Calculations on ZrN (P6₃/mmc, No. 194) with DFT-r2SCAN yield a mean atomic volume of 12 Å^3/atom. Experiment gives ZrN (Fm-3m) a volume of 11.99 Å³/atom (diffraction).
With PET-MAD-S 1.6 (machine-learned potential), we obtain for Al₂O₃ (R3m, No. 160) ((0001) in-plane biaxial strain of +3%) a mean atomic volume of 9 Å^3/atom. In experiments on unstrained Al2O3 (R-3c), the volume is 8.47 Å³/atom (diffraction).